{"compound": "InAl2P2Sb", "space_group": "P3m1", "method": "HSE06", "remark": "doubtful", "theoretical direct band gap [eV]": 0.336}
{"compound": "Ga2STe2", "space_group": "I4_1md", "method": "r2SCAN", "theoretical direct band gap [eV]": 1.295}
{"compound": "Al2AsSb", "space_group": "R3m", "system": "+3% uniaxial strain along [0001], other dimensions held", "method": "TPSSh", "theoretical direct band gap [eV]": 1.048}
{"compound": "Li2TlAsS4", "space_group": "I-42m", "method": "r²SCAN+rVV10", "theoretical direct band gap [eV]": 1.853}
{"compound": "In2GaAlN4", "space_group": "Pm", "method": "LAK", "theoretical direct band gap [eV]": 1.132}
{"compound": "ilmenite-type magnesium metagermanate", "space_group": "R-3", "system": "+3% biaxial strain in the (10-10) plane", "expt.": "unstrained MgGeO3 (Pbca): optical gap = 5.68 eV (polycrystal, 295 K, diffuse reflectance)", "method": "ωB97X", "theoretical direct band gap [eV]": 10.73}
{"compound": "CsC", "space_group": "Immm", "method": "BEEF-vdW", "theoretical direct band gap [eV]": 2.660}
{"compound": "HfTi2GeO8", "space_group": "C2/m", "method": "HSE06", "theoretical direct band gap [eV]": 3.411}
{"compound": "ScGa2AlN4", "space_group": "P3m1", "system": "-4.5% biaxial strain in the (0001) plane, other dimensions held", "method": "LDA", "theoretical direct band gap [eV]": 2.901}
{"compound": "Rb3Al2GaBi3H3", "space_group": "R3", "system": "+2% uniaxial strain along [1-100]", "method": "HSE06", "theoretical direct band gap [eV]": 0.731, "E_strain [meV per atom]": 1.676, "σ_uniaxial (tensile > 0) [GPa]": 0.944}
{"compound": "magnesium metavanadate", "space_group": "C2/m", "system": "-3.6% uniaxial strain along [100]", "method": "HSE06", "remark": "doubtful: a label or description may not fit the structure that was computed", "theoretical direct band gap [eV]": 4.302}
{"compound": "Lu2TiO5", "space_group": "C2/c", "method": "HSE06", "theoretical direct band gap [eV]": 4.886}
{"compound": "PbHg2ZnSe4", "space_group": "Pm", "method": "B1WC", "theoretical direct band gap [eV]": 1.576}
{"compound": "GeSe2", "space_group": "C222", "expt.": "GeSe2 (P21/c): band gap = 2.74 eV (at an unstated temperature)", "method": "HSE06+D3(BJ)", "remark": "doubtful", "theoretical direct band gap [eV]": 1.165}
{"compound": "Pb4CdSTe4", "space_group": "R-3m", "system": "+0.8% biaxial strain in the (0001) plane", "method": "DD-r²SCANH", "theoretical direct band gap [eV]": 1.126}
{"compound": "indium sulphide", "space_group": "C2/c", "expt.": "In2S3 (β, tetragonal, spinel type, I41/amd): smallest direct gap = 2.03 eV", "method": "HSE06", "theoretical direct band gap [eV]": 1.612}